Relaxed structures from a DFT study of Ir on Ge's site in GeSi (F-43m)

They can include metastable forms and reference structures, such as a clean host or a free molecule. Learned potentials proposed many of the starting structures, and made any amorphous part.

A periodic cell (Ge63IrSi64, charge +1), relaxed in r2SCAN with forces of up to 0.11 eV/Å left:
128
Lattice="-11.0936 0 11.0936 0 11.0936 11.0936 -11.0936 11.0936 0" pbc="T T T"
Ge -2.767 2.772 0.015
Ge -5.544 5.549 0.008
Ge -8.324 8.331 0.014
Ge -2.762 0.014 2.763
Ge -5.55 2.782 2.777
Ge -0.014 2.771 2.767
Ge -8.318 5.552 2.776
Ge -2.777 5.553 2.778
Ge -11.081 8.331 2.77
Ge -5.545 8.322 2.776
Ge -8.324 11.082 2.77
Si -4.16 4.164 4.16
Si -6.933 6.938 4.161
Si -9.708 9.71 4.166
Si -12.484 12.486 4.163
Ge -5.547 0.008 5.547
Ge -8.318 2.782 5.545
Ge -2.777 2.782 5.55
Ge -11.088 5.548 5.55
Ge -5.547 5.55 5.547
Ge -0.007 5.549 5.545
Ge -8.318 8.322 5.548
Ge -2.775 8.322 5.548
Ge -11.1 11.098 5.545
Ge -5.546 11.09 5.548
Ge -13.863 8.328 5.55
Ge -8.323 13.866 5.555
Si -6.934 4.164 6.934
Si -9.707 6.938 6.935
Si -4.161 6.938 6.933
Si -12.478 9.712 6.938
Si -6.935 9.71 6.936
Si -15.254 12.484 6.933
Si -9.714 12.479 6.936
Si -12.48 15.258 6.936
Ge -8.329 0.015 8.332
Ge -11.08 2.773 8.326
Ge -5.544 2.783 8.317
Ge -13.864 5.556 8.324
Ge -8.317 5.552 8.318
Ge -2.776 5.552 8.318
Ge -16.637 8.328 8.325
Ge -11.091 8.325 8.322
Ge -5.548 8.322 8.319
Ge -0.013 8.33 8.326
Ge -13.867 11.101 8.32
Ge -8.32 11.098 8.32
Ge -2.768 11.082 8.326
Ge -11.096 13.87 8.321
Ge -5.554 13.865 8.324
Ge -8.326 16.641 8.326
Si -9.704 4.167 9.706
Si -12.475 6.941 9.711
Si -6.934 6.938 9.708
Si -15.248 9.713 9.709
Si -9.706 9.713 9.707
Si -4.165 9.71 9.709
Si -18.024 12.488 9.704
Si -12.479 12.483 9.708
Si -6.935 12.477 9.715
Si -15.252 15.259 9.709
Si -9.711 15.254 9.712
Si -12.482 18.03 9.708
Ir -11.092 0.012 11.092
Ge -8.326 2.772 11.082
Ge -11.092 5.549 11.094
Ge -5.549 5.549 11.089
Ge -13.865 8.325 11.096
Ge -8.321 8.325 11.092
Ge -2.769 8.332 11.083
Ge -16.642 11.098 11.088
Ge -11.094 11.098 11.094
Ge -5.543 11.096 11.101
Ge -13.866 13.871 11.092
Ge -8.321 13.869 11.096
Ge -11.094 16.648 11.094
Si -20.839 12.441 12.441
Si -12.433 20.843 12.435
Si -12.481 4.169 12.483
Si -15.251 6.939 12.481
Si -9.71 6.941 12.477
Si -18.019 9.711 12.479
Si -12.48 9.713 12.481
Si -6.938 9.712 12.479
Si -15.251 12.479 12.474
Si -9.708 12.483 12.48
Si -4.162 12.486 12.485
Si -18.028 15.254 12.493
Si -12.475 15.254 12.476
Si -6.935 15.257 12.48
Si -15.253 18.031 12.49
Si -9.707 18.029 12.481
Ge -8.323 5.555 13.863
Ge -11.096 8.325 13.866
Ge -5.549 8.327 13.863
Ge -13.867 11.099 13.867
Ge -8.32 11.101 13.867
Ge -16.633 13.867 13.864
Ge -11.092 13.87 13.867
Ge -13.862 16.642 13.862
Si -9.708 9.712 15.249
Si -15.249 20.794 15.25
Si -12.48 6.939 15.253
Si -15.251 9.711 15.253
Si -18.027 12.496 15.253
Si -12.473 12.478 15.252
Si -6.934 12.484 15.254
Si -20.787 15.253 15.251
Si -15.253 15.261 15.253
Si -9.707 15.258 15.252
Si -18.024 18.029 15.254
Si -12.49 18.031 15.255
Ge -8.322 8.327 16.637
Ge -11.087 11.097 16.643
Ge -13.864 13.867 16.633
Ge -16.64 16.644 16.641
Si -12.478 9.711 18.022
Si -15.251 12.496 18.029
Si -9.703 12.486 18.026
Si -18.026 15.26 18.027
Si -12.494 15.254 18.03
Si -20.79 18.03 18.026
Si -15.255 18.03 18.026
Si -18.03 20.794 18.03
Si -12.439 12.443 20.84
Si -15.251 15.253 20.787
Si -18.026 18.03 20.791
Si -20.845 20.844 20.846

A periodic cell (Ge63IrSi64, charge -2, atomic moments summing to 0.5 μB), relaxed in r2SCAN:
128
Lattice="-11.0936 0 11.0936 0 11.0936 11.0936 -11.0936 11.0936 0" pbc="T T T"
Si -9.695 9.703 4.146
Si -12.468 12.481 4.14
Si -4.157 4.152 4.157
Si -6.934 6.928 4.158
Ge -5.547 5.541 5.546
Ge -8.323 8.317 5.548
Ge -11.087 11.091 5.535
Ge -13.86 13.854 5.54
Si -6.936 4.151 6.935
Si -9.704 6.921 6.933
Si -4.159 6.928 6.933
Si -12.476 9.706 6.926
Si -6.931 9.702 6.932
Si -15.258 12.477 6.933
Si -9.707 12.48 6.928
Si -12.48 15.252 6.928
Ge -8.333 5.523 8.332
Ge -11.093 8.315 8.318
Ge -5.546 8.319 8.325
Ge -13.87 11.087 8.319
Ge -8.318 11.094 8.318
Ge -16.652 13.854 8.331
Ge -11.089 13.871 8.321
Ge -13.864 16.636 8.324
Si -9.718 4.117 9.715
Si -12.478 6.925 9.709
Si -6.933 6.921 9.704
Si -15.263 9.707 9.711
Si -9.706 9.704 9.705
Si -4.142 9.705 9.695
Si -18.055 12.476 9.718
Si -12.483 12.481 9.703
Si -6.929 12.48 9.707
Si -15.261 15.252 9.709
Si -9.709 15.268 9.708
Si -12.485 18.045 9.696
Ir -11.083 0.155 11.078
Ge -11.096 5.525 11.094
Ge -13.87 8.315 11.093
Ge -8.318 8.315 11.093
Ge -16.657 11.091 11.101
Ge -11.095 11.095 11.093
Ge -5.532 11.092 11.086
Ge -19.443 13.834 11.134
Ge -13.866 13.87 11.097
Ge -8.321 13.871 11.089
Ge -16.636 16.646 11.106
Ge -11.093 16.663 11.093
Ge -13.817 19.463 11.106
Si -12.321 20.924 12.327
Si -12.471 4.114 12.472
Si -15.255 6.922 12.483
Si -9.709 6.923 12.476
Si -18.049 9.701 12.487
Si -12.481 9.703 12.48
Si -6.925 9.707 12.474
Si -20.813 12.395 12.506
Si -15.259 12.48 12.478
Si -9.703 12.48 12.481
Si -4.136 12.482 12.467
Si -18.028 15.249 12.477
Si -12.476 15.267 12.476
Si -6.928 15.252 12.479
Si -9.697 18.044 12.485
Si -15.232 18.054 12.459
Ge -11.105 19.461 13.82
Ge -13.803 22.175 13.803
Ge -13.854 5.523 13.852
Ge -16.641 8.32 13.862
Ge -11.094 8.314 13.868
Ge -19.381 11.116 13.902
Ge -13.87 11.094 13.867
Ge -8.318 11.087 13.868
Ge -22.143 13.856 13.867
Ge -16.635 13.878 13.871
Ge -11.096 13.87 13.864
Ge -5.538 13.855 13.858
Ge -19.408 16.641 13.871
Ge -8.323 16.635 13.863
Ge -13.861 16.665 13.859
Ge -16.624 19.421 13.866
Si -15.247 15.274 15.244
Si -12.462 18.054 15.231
Si -15.226 20.827 15.225
Si -12.484 6.922 15.252
Si -15.256 9.704 15.255
Si -9.712 9.707 15.26
Si -18.008 12.491 15.272
Si -12.48 12.48 15.255
Si -6.932 12.479 15.255
Si -20.802 15.266 15.264
Si -9.708 15.253 15.259
Si -18.024 18.039 15.251
Ge -13.863 8.32 16.639
Ge -16.643 11.098 16.639
Ge -19.409 13.879 16.645
Ge -13.873 13.879 16.631
Ge -8.33 13.855 16.649
Ge -22.179 16.65 16.649
Ge -11.106 16.647 16.634
Ge -16.641 16.65 16.64
Ge -19.413 19.418 16.649
Ge -13.867 19.422 16.624
Ge -16.641 22.177 16.639
Ge -11.101 11.092 16.652
Si -12.488 9.702 18.044
Si -15.275 12.492 18.003
Si -18.033 15.269 18.033
Si -12.481 15.254 18.023
Si -20.816 18.046 18.039
Si -15.253 18.041 18.023
Si -9.718 12.477 18.051
Si -18.052 20.82 18.05
Ge -13.902 11.119 19.375
Ge -11.135 13.84 19.433
Ge -16.646 13.879 19.409
Ge -13.873 16.644 19.407
Ge -19.417 16.662 19.416
Ge -22.165 19.446 19.445
Ge -16.653 19.418 19.411
Ge -19.474 22.166 19.471
Si -12.503 12.399 20.801
Si -15.264 15.266 20.8
Si -18.043 18.049 20.815
Si -20.948 20.888 20.939
Ge -13.863 13.855 22.141
Ge -16.651 16.651 22.176
Ge -19.452 19.449 22.163

A periodic cell (Ge63IrSi64, atomic moments summing to 0.5 μB), relaxed in r2SCAN:
128
Lattice="-11.0936 0 11.0936 0 11.0936 11.0936 -11.0936 11.0936 0" pbc="T T T"
Ge -8.338 8.341 0.003
Ge -2.757 0.006 2.754
Ge -5.546 2.775 2.772
Ge -8.321 5.549 2.772
Ge -11.094 8.334 2.761
Si -4.159 4.162 4.157
Si -6.933 6.936 4.157
Si -9.708 9.712 4.152
Si -12.476 12.482 4.154
Ge -5.548 0.006 5.547
Ge -8.32 2.776 5.546
Ge -2.772 2.774 5.543
Ge -5.546 5.55 5.545
Ge -11.093 5.55 5.547
Ge -13.867 8.325 5.545
Ge -8.319 8.326 5.541
Ge -11.091 11.096 5.543
Si -6.933 4.162 6.932
Si -9.706 6.939 6.929
Si -4.159 6.936 6.932
Si -12.478 9.711 6.931
Si -6.933 9.711 6.93
Si -15.251 12.482 6.933
Si -9.706 12.483 6.931
Si -12.479 15.255 6.931
Ge -8.341 0.012 8.341
Ge -11.092 2.767 8.333
Ge -5.546 2.776 8.318
Ge -2.773 5.549 8.318
Ge -13.867 5.55 8.32
Ge -8.318 5.553 8.316
Ge -16.644 8.326 8.323
Ge -11.093 8.324 8.318
Ge -5.546 8.325 8.317
Ge -0.005 8.343 8.338
Ge -13.865 11.095 8.32
Ge -8.32 11.096 8.318
Ge -11.092 13.87 8.319
Si -9.705 4.165 9.704
Si -12.479 6.937 9.706
Si -6.932 6.939 9.706
Si -15.255 9.712 9.708
Si -9.707 9.71 9.705
Si -4.158 9.712 9.704
Si -18.027 12.486 9.709
Si -12.48 12.484 9.705
Si -6.934 12.484 9.704
Si -15.253 15.256 9.707
Si -9.708 15.259 9.706
Si -12.482 18.032 9.706
Ir -11.104 0.024 11.1
Ge -13.853 2.765 11.092
Ge -8.332 2.768 11.091
Ge -11.093 5.549 11.093
Ge -16.642 5.552 11.095
Ge -5.548 5.551 11.092
Ge -13.868 8.324 11.092
Ge -8.32 8.324 11.093
Ge -2.764 8.336 11.09
Ge -16.642 11.097 11.096
Ge -11.094 11.097 11.093
Ge -5.546 11.098 11.09
Ge -13.867 13.87 11.093
Ge -8.321 13.871 11.092
Ge -11.095 16.646 11.093
Si -20.839 12.431 12.43
Si -12.424 20.849 12.42
Si -12.481 4.162 12.479
Si -15.255 6.938 12.479
Si -9.707 6.937 12.479
Si -18.031 9.711 12.481
Si -12.48 9.71 12.479
Si -6.932 9.712 12.478
Si -15.253 12.483 12.48
Si -9.707 12.484 12.479
Si -4.157 12.483 12.475
Si -18.03 15.254 12.482
Si -12.48 15.258 12.479
Si -6.933 15.256 12.479
Si -15.249 18.034 12.482
Si -9.708 18.033 12.481
Ge -11.093 2.764 13.849
Ge -13.867 5.551 13.866
Ge -8.321 5.551 13.867
Ge -16.641 8.325 13.866
Ge -11.093 8.324 13.867
Ge -5.546 8.325 13.866
Ge -19.421 11.098 13.858
Ge -13.867 11.096 13.867
Ge -8.321 11.096 13.866
Ge -16.64 13.872 13.867
Ge -11.094 13.871 13.866
Ge -13.868 16.644 13.867
Si -20.799 15.255 15.249
Si -12.483 18.033 15.249
Si -15.248 20.803 15.248
Si -12.481 6.938 15.253
Si -15.255 9.711 15.254
Si -9.71 9.713 15.255
Si -18.028 12.49 15.252
Si -12.481 12.484 15.253
Si -6.934 12.482 15.251
Si -15.256 15.259 15.256
Si -9.708 15.257 15.253
Si -18.029 18.034 15.256
Ge -11.096 5.553 16.641
Ge -13.868 8.325 16.64
Ge -8.324 8.328 16.645
Ge -16.641 11.096 16.639
Ge -11.097 11.098 16.643
Ge -19.414 13.873 16.639
Ge -13.867 13.872 16.641
Ge -16.642 16.648 16.641
Si -12.483 9.712 18.03
Si -15.254 12.49 18.027
Si -9.71 12.486 18.029
Si -18.028 15.261 18.026
Si -12.483 15.254 18.03
Si -20.802 18.04 18.036
Si -15.256 18.033 18.028
Si -18.037 20.806 18.038
Ge -13.86 11.098 19.42
Ge -16.64 13.873 19.413
Ge -19.415 16.648 19.414
Si -12.433 12.432 20.841
Si -15.252 15.255 20.797
Si -18.036 18.039 20.8
Si -20.869 20.871 20.869

A periodic cell (Ge26IrSi27, atomic moments summing to 0.5 μB), relaxed in r2SCAN:
54
Lattice="-8.3202 0 8.3202 0 8.3202 8.3202 -8.3202 8.3202 0" pbc="T T T"
Ge -2.755 0.033 2.757
Ge -5.546 2.794 2.758
Ge -8.316 5.578 2.759
Si -4.15 4.163 4.152
Si -6.919 6.94 4.16
Si -9.697 9.719 4.167
Ge -2.755 2.795 5.548
Ge -5.543 5.535 5.542
Ge -11.082 5.555 5.54
Ge -8.309 8.322 5.544
Ge -5.549 0.032 5.55
Si -6.929 4.14 6.926
Si -9.691 6.936 6.932
Si -4.16 6.94 6.919
Si -12.456 9.717 6.925
Si -6.928 9.718 6.931
Si -9.692 12.509 6.93
Ir -8.322 0.079 8.302
Ge -8.309 5.531 8.311
Ge -13.865 5.58 8.311
Ge -2.749 5.586 8.312
Ge -11.079 8.321 8.315
Ge -5.542 8.321 8.312
Ge -13.868 11.065 8.313
Ge -8.308 11.113 8.313
Si -9.618 15.341 9.639
Si -9.693 4.141 9.695
Si -12.463 6.94 9.707
Si -6.93 6.935 9.693
Si -15.245 9.591 9.707
Si -9.692 9.719 9.693
Si -4.164 9.719 9.698
Si -12.474 12.486 9.703
Si -6.926 12.512 9.697
Ge -11.079 5.534 11.081
Ge -5.539 5.553 11.084
Ge -13.825 8.319 11.12
Ge -8.313 8.321 11.079
Ge -16.627 11.07 11.079
Ge -11.079 11.102 11.081
Si -9.705 6.941 12.464
Si -12.469 9.733 12.474
Si -6.925 9.719 12.458
Si -15.239 12.488 12.472
Si -9.704 12.49 12.473
Si -12.472 15.254 12.473
Ge -11.115 8.32 13.83
Ge -8.31 5.584 13.871
Ge -13.862 11.101 13.864
Ge -8.32 11.076 13.856
Si -9.71 9.628 15.228
Si -12.469 12.489 15.239
Si -15.311 15.339 15.324
Ge -11.084 11.077 16.627

A periodic cell (Ge26IrSi27, charge +1), relaxed in HSE06:
54
Lattice="-8.3202 0 8.3202 0 8.3202 8.3202 -8.3202 8.3202 0" pbc="T T T"
Ge -2.77 2.756 0.027
Ge -5.554 5.54 0.015
Ge -2.795 0.027 2.776
Ge -0.04 2.76 2.756
Ge -8.315 5.543 2.772
Ge -2.793 5.552 2.771
Si -4.17 4.161 4.151
Si -6.94 6.941 4.152
Si -9.717 9.704 4.17
Ge -5.546 0.028 5.525
Ge -2.785 2.78 5.537
Ge -0.03 5.545 5.532
Ge -5.549 5.552 5.528
Ge -8.33 8.308 5.543
Ge -5.563 11.077 5.545
Ge -8.299 2.755 5.552
Si -6.937 4.172 6.919
Si -9.713 6.925 6.929
Si -4.17 6.941 6.92
Si -12.471 9.702 6.924
Si -6.947 9.696 6.93
Si -9.71 12.47 6.926
Ge -5.564 2.761 8.278
Ge -8.329 5.537 8.312
Ge -2.786 5.543 8.286
Ge -11.099 8.307 8.311
Ge -5.559 8.308 8.312
Ge -8.331 11.081 8.31
Ir -8.325 16.577 8.315
Si -15.318 9.652 9.643
Si -9.721 4.171 9.706
Si -12.49 6.941 9.701
Si -6.945 6.927 9.695
Si -9.712 9.695 9.694
Si -4.188 9.704 9.7
Si -12.494 12.459 9.714
Si -6.953 12.472 9.695
Si -9.705 15.271 9.689
Ge -5.563 5.534 11.078
Ge -13.886 8.324 11.075
Ge -8.329 8.308 11.081
Ge -11.094 11.075 11.081
Ge -5.559 11.103 11.083
Si -9.721 6.941 12.47
Si -12.488 9.715 12.475
Si -6.943 9.705 12.453
Si -15.25 12.459 12.466
Si -9.725 12.456 12.482
Si -12.488 15.213 12.474
Ge -11.089 8.324 13.872
Ge -11.095 13.849 13.868
Si -12.481 12.456 15.237
Si -9.654 9.647 15.308
Si -15.272 15.27 15.256

A periodic cell (Ge26IrSi27, net moment 1 μB), relaxed in HSE06:
54
Lattice="-8.3202 0 8.3202 0 8.3202 8.3202 -8.3202 8.3202 0" pbc="T T T"
Ge -2.774 0.025 2.756
Ge -2.774 5.518 2.761
Ge -5.524 8.303 2.799
Ge -8.325 11.057 2.761
Si -4.168 4.15 4.154
Si -6.933 6.923 4.162
Si -9.712 9.703 4.17
Ge -5.566 0.025 5.546
Ge -2.775 2.776 5.546
Ge -5.561 5.518 5.547
Ge -8.326 8.302 5.546
Ge -2.812 8.31 5.508
Ge -5.559 11.083 5.543
Si -6.951 4.125 6.927
Si -9.712 6.917 6.931
Si -4.175 6.927 6.916
Si -12.473 9.703 6.929
Si -6.946 9.701 6.93
Si -9.711 12.487 6.928
Ir -8.336 0.068 8.306
Ge -8.329 5.516 8.312
Ge -2.765 5.57 8.305
Ge -11.097 8.303 8.317
Ge -5.561 8.302 8.309
Ge -13.885 11.055 8.313
Ge -8.326 11.094 8.315
Ge -2.782 11.064 8.302
Si -9.637 15.326 9.638
Si -9.711 4.124 9.693
Si -12.48 6.924 9.71
Si -6.947 6.917 9.694
Si -15.259 9.58 9.709
Si -9.711 9.702 9.695
Si -4.184 9.706 9.692
Si -12.487 12.471 9.703
Si -6.944 12.492 9.699
Ge -5.556 5.534 11.085
Ge -8.331 8.303 11.08
Ge -11.099 11.083 11.083
Ge -5.562 11.098 11.079
Ge -8.33 13.886 11.076
Si -9.725 6.927 12.465
Si -12.49 9.713 12.472
Si -6.949 9.708 12.457
Si -15.258 12.473 12.476
Si -9.721 12.478 12.465
Si -12.489 15.239 12.473
Ge -8.332 5.57 13.874
Ge -8.343 11.066 13.856
Ge -11.103 13.854 13.859
Si -9.728 9.613 15.226
Si -12.495 12.476 15.242
Si -15.326 15.326 15.322
Ge -13.889 13.888 16.637

A periodic cell (Ge26IrSi27, charge -2, net moment 1 μB), relaxed in HSE06:
54
Lattice="-8.3202 0 8.3202 0 8.3202 8.3202 -8.3202 8.3202 0" pbc="T T T"
Ge -11.012 8.316 2.7
Ge -5.498 8.313 2.818
Si -6.918 6.909 4.147
Si -4.155 4.146 4.159
Si -9.686 9.713 4.15
Ge -8.306 8.299 5.539
Ge -5.555 5.512 5.564
Ge -11.084 11.075 5.553
Si -6.934 4.091 6.937
Si -9.697 6.919 6.936
Si -4.138 6.911 6.924
Si -12.489 9.71 6.948
Si -6.926 9.706 6.932
Si -9.708 12.497 6.925
Ir -8.329 0.234 8.305
Ge -8.314 5.5 8.318
Ge -11.096 8.299 8.326
Ge -5.533 8.3 8.312
Ge -8.313 11.101 8.319
Ge -13.869 11.053 8.385
Ge -11.027 13.908 8.351
Si -9.49 15.371 9.524
Si -9.695 4.092 9.698
Si -12.491 6.91 9.714
Si -6.932 6.919 9.701
Si -15.224 9.562 9.75
Si -9.702 9.707 9.705
Si -4.14 9.712 9.688
Si -12.461 12.502 9.695
Si -6.92 12.502 9.712
Ge -8.347 13.9 11.045
Ge -11.073 5.511 11.075
Ge -8.321 8.301 11.098
Ge -16.571 11.06 11.093
Ge -11.092 11.098 11.096
Ge -5.546 11.076 11.084
Ge -13.846 13.867 11.106
Si -9.709 6.91 12.489
Si -12.474 9.709 12.478
Si -6.942 9.713 12.489
Si -15.255 12.502 12.492
Si -9.697 12.506 12.461
Si -12.473 15.303 12.478
Ge -11.132 8.312 13.817
Ge -13.857 11.098 13.862
Ge -8.381 11.071 13.855
Ge -16.604 13.902 13.918
Ge -11.103 13.867 13.852
Ge -13.935 16.633 13.937
Si -9.746 9.605 15.188
Si -12.492 12.505 15.26
Si -15.446 15.37 15.449
Ge -11.089 11.065 16.57
Ge -13.916 13.907 16.603

A periodic cell (Ge26IrSi27, charge -3), relaxed in HSE06:
54
Lattice="-8.3202 0 8.3202 0 8.3202 8.3202 -8.3202 8.3202 0" pbc="T T T"
Si -6.926 6.922 4.114
Si -9.692 9.714 4.129
Si -4.16 4.161 4.159
Ge -8.311 8.303 5.526
Ge -11.101 11.059 5.544
Ge -5.557 5.546 5.557
Ge -8.287 13.872 5.594
Si -6.931 4.12 6.934
Si -9.708 6.929 6.932
Si -4.112 6.922 6.924
Si -6.925 9.703 6.928
Si -9.723 12.479 6.918
Si -12.517 9.711 6.951
Ir -8.318 0.174 8.322
Ge -8.319 5.52 8.322
Ge -11.116 8.302 8.329
Ge -5.522 8.302 8.313
Ge -8.321 11.091 8.32
Ge -5.605 13.881 8.277
Ge -13.865 11.092 8.393
Ge -11.035 13.881 8.358
Si -9.461 15.298 9.482
Si -9.708 4.119 9.707
Si -12.533 6.924 9.712
Si -6.929 6.931 9.71
Si -15.284 9.655 9.696
Si -9.713 9.701 9.714
Si -4.123 9.711 9.693
Si -12.466 12.509 9.706
Si -6.92 12.484 9.718
Ge -8.357 13.873 11.045
Ge -10.983 16.602 10.989
Ge -11.087 5.547 11.079
Ge -8.327 8.302 11.116
Ge -13.882 8.369 11.084
Ge -16.572 11.098 11.103
Ge -11.107 11.091 11.11
Ge -5.542 11.063 11.095
Ge -13.842 13.876 11.117
Si -9.718 6.921 12.523
Si -12.48 9.677 12.48
Si -6.946 9.713 12.512
Si -15.251 12.507 12.493
Si -9.703 12.501 12.472
Si -12.475 15.33 12.484
Ge -11.083 8.368 13.874
Ge -13.85 11.091 13.854
Ge -8.386 11.091 13.865
Ge -11.113 13.867 13.85
Ge -13.975 16.601 13.974
Si -9.674 9.649 15.268
Si -12.49 12.502 15.261
Si -15.498 15.296 15.479
Ge -11.089 11.085 16.569

A periodic cell (Ge26IrSi27, charge -1, net moment 2 μB), relaxed in HSE06:
54
Lattice="-8.3202 0 8.3202 0 8.3202 8.3202 -8.3202 8.3202 0" pbc="T T T"
Ge -11.04 8.319 2.724
Ge -5.541 2.761 2.779
Si -6.929 6.939 4.14
Si -4.161 4.168 4.159
Si -9.698 9.716 4.152
Ge -2.782 2.76 5.54
Ge -5.547 5.555 5.545
Ge -8.317 8.313 5.539
Ge -13.918 8.319 5.598
Ge -8.321 13.864 5.561
Si -6.931 4.161 6.929
Si -9.707 6.936 6.934
Si -4.141 6.94 6.926
Si -12.491 9.714 6.942
Si -6.93 9.706 6.931
Si -9.714 12.469 6.925
Ir -8.315 0.05 8.324
Ge -8.319 5.541 8.321
Ge -11.102 8.312 8.324
Ge -5.537 8.313 8.318
Ge -13.873 11.095 8.335
Ge -8.32 11.086 8.32
Ge -11.075 13.868 8.319
Ge -5.566 13.867 8.318
Si -9.585 15.267 9.592
Si -9.711 4.161 9.71
Si -12.502 6.941 9.712
Si -6.931 6.937 9.708
Si -15.291 9.668 9.68
Si -9.709 9.705 9.71
Si -4.149 9.714 9.7
Si -12.477 12.486 9.711
Si -6.927 12.472 9.713
Ge -11.097 5.555 11.092
Ge -8.322 8.313 11.103
Ge -13.878 8.351 11.085
Ge -16.625 11.099 11.092
Ge -11.097 11.089 11.101
Ge -13.859 13.868 11.1
Ge -8.323 13.865 11.078
Si -9.714 6.939 12.497
Si -12.479 9.698 12.482
Si -6.941 9.715 12.49
Si -15.248 12.487 12.484
Si -9.707 12.485 12.48
Si -12.478 15.274 12.483
Ge -11.081 8.351 13.878
Ge -13.859 11.089 13.863
Ge -8.336 11.093 13.874
Ge -11.097 13.864 13.864
Si -9.663 9.661 15.289
Si -12.479 12.484 15.254
Si -15.375 15.265 15.367
Ge -11.083 11.09 16.625

A periodic cell (Ge26IrSi27, charge -1), relaxed in HSE06 with forces of up to 0.12 eV/Å left:
54
Lattice="-8.3202 0 8.3202 0 8.3202 8.3202 -8.3202 8.3202 0" pbc="T T T"
Ge -2.735 0.029 2.742
Ge -8.333 5.606 2.739
Ge -2.749 5.488 2.756
Ge -8.269 11.032 2.765
Ge -5.46 8.282 2.863
Si -4.156 4.142 4.163
Si -6.917 6.913 4.185
Si -9.695 9.719 4.173
Ge -2.854 8.282 5.464
Ge -5.581 0.03 5.583
Ge -5.561 5.488 5.573
Ge -8.315 8.308 5.557
Ge -11.08 11.097 5.564
Ge -5.551 11.105 5.554
Si -6.951 4.081 6.944
Si -9.698 6.915 6.943
Si -4.173 6.915 6.925
Si -12.472 9.717 6.947
Si -6.936 9.715 6.942
Si -9.705 12.513 6.935
Ir -8.34 0.24 8.303
Ge -8.319 5.495 8.321
Ge -13.909 5.609 8.307
Ge -11.086 8.308 8.325
Ge -5.55 8.307 8.32
Ge -8.316 11.114 8.324
Ge -11.041 13.931 8.336
Ge -13.888 11.025 8.371
Si -9.537 15.42 9.581
Si -9.693 4.081 9.691
Si -12.459 6.913 9.723
Si -6.939 6.913 9.7
Si -9.7 9.716 9.703
Si -4.162 9.718 9.693
Si -12.469 12.497 9.698
Si -6.928 12.517 9.714
Si -15.204 9.475 9.778
Ge -8.32 8.307 11.087
Ge -11.087 11.105 11.088
Ge -5.553 11.095 11.083
Ge -13.858 13.864 11.101
Si -9.716 6.916 12.462
Si -12.477 9.738 12.483
Si -6.945 9.721 12.472
Si -15.261 12.501 12.496
Si -9.704 12.516 12.456
Si -12.482 15.278 12.479
Ge -8.305 5.609 13.913
Ge -8.382 11.06 13.851
Ge -11.103 13.871 13.859
Si -9.788 9.566 15.15
Si -12.501 12.512 15.259
Si -15.391 15.421 15.413
Ge -11.097 11.053 16.578

A periodic cell (Ge26IrSi27, charge +1), relaxed in DD-RSH-CAM:
54
Lattice="-8.3202 0 8.3202 0 8.3202 8.3202 -8.3202 8.3202 0" pbc="T T T"
Ge -2.761 2.747 0.022
Ge -5.554 5.545 0.013
Ge -0.037 2.753 2.747
Ge -2.787 0.029 2.768
Ge -2.789 5.549 2.772
Si -6.939 6.942 4.148
Si -4.17 4.163 4.151
Si -9.713 9.706 4.168
Ge -5.552 0.029 5.535
Ge -2.781 2.779 5.536
Ge -5.552 5.55 5.53
Ge -0.031 5.545 5.535
Ge -8.328 8.307 5.542
Ge -5.56 11.075 5.544
Ge -8.306 2.748 5.562
Si -6.941 4.172 6.919
Si -9.713 6.929 6.929
Si -4.171 6.944 6.917
Si -12.47 9.706 6.926
Si -6.947 9.698 6.929
Si -9.711 12.472 6.929
Ge -5.573 2.753 8.278
Ge -8.329 5.538 8.312
Ge -2.786 5.546 8.286
Ge -11.101 8.306 8.314
Ge -5.559 8.308 8.311
Ge -8.33 11.081 8.313
Ir -8.323 16.572 8.318
Si -15.329 9.641 9.632
Si -9.72 4.172 9.703
Si -12.491 6.942 9.705
Si -6.945 6.929 9.696
Si -9.714 9.698 9.695
Si -4.188 9.708 9.697
Si -12.496 12.458 9.709
Si -6.949 12.474 9.694
Si -9.696 15.277 9.678
Ge -5.563 5.532 11.078
Ge -13.891 8.327 11.071
Ge -8.33 8.308 11.082
Ge -11.096 11.076 11.083
Ge -5.56 11.099 11.086
Ge -8.314 13.863 11.088
Si -9.722 6.944 12.473
Si -12.488 9.711 12.473
Si -6.947 9.707 12.457
Si -15.253 12.459 12.465
Si -9.722 12.458 12.483
Si -12.488 15.219 12.473
Ge -11.086 8.328 13.877
Ge -11.094 13.851 13.869
Si -12.479 12.456 15.238
Si -9.643 9.632 15.319
Si -15.284 15.276 15.265

A periodic cell (Ge26IrSi27, net moment 1 μB), relaxed in DD-RSH-CAM:
54
Lattice="-8.3202 0 8.3202 0 8.3202 8.3202 -8.3202 8.3202 0" pbc="T T T"
Ge -2.765 0.021 2.748
Ge -8.319 11.049 2.75
Ge -2.774 5.52 2.761
Ge -5.524 8.303 2.799
Si -4.169 4.151 4.152
Si -6.935 6.925 4.158
Si -9.709 9.707 4.165
Ge -2.775 2.774 5.545
Ge -5.561 5.519 5.546
Ge -8.325 8.302 5.544
Ge -2.812 8.306 5.509
Ge -5.558 11.084 5.543
Ge -5.574 0.022 5.556
Si -6.949 4.125 6.926
Si -9.711 6.92 6.931
Si -4.175 6.927 6.917
Si -12.476 9.706 6.932
Si -6.946 9.704 6.93
Si -9.712 12.49 6.927
Ir -8.339 0.075 8.303
Ge -8.329 5.513 8.312
Ge -2.758 5.575 8.31
Ge -11.098 8.302 8.317
Ge -5.559 8.303 8.31
Ge -13.896 11.046 8.319
Ge -8.328 11.094 8.314
Ge -2.772 11.056 8.297
Si -9.62 15.337 9.626
Si -9.713 4.125 9.695
Si -12.483 6.925 9.708
Si -6.948 6.919 9.693
Si -15.266 9.562 9.704
Si -9.712 9.704 9.695
Si -4.18 9.709 9.691
Si -12.488 12.472 9.697
Si -6.944 12.493 9.699
Ge -5.556 5.532 11.085
Ge -8.331 8.303 11.082
Ge -11.099 11.084 11.084
Ge -5.562 11.093 11.08
Ge -8.332 13.887 11.072
Si -9.723 6.927 12.468
Si -12.488 9.713 12.473
Si -6.951 9.71 12.462
Si -15.264 12.473 12.476
Si -9.717 12.478 12.468
Si -12.49 15.245 12.472
Ge -8.328 5.573 13.881
Ge -8.348 11.059 13.865
Ge -11.103 13.855 13.859
Si -9.725 9.6 15.228
Si -12.492 12.476 15.246
Si -15.34 15.337 15.339
Ge -13.893 13.889 16.633
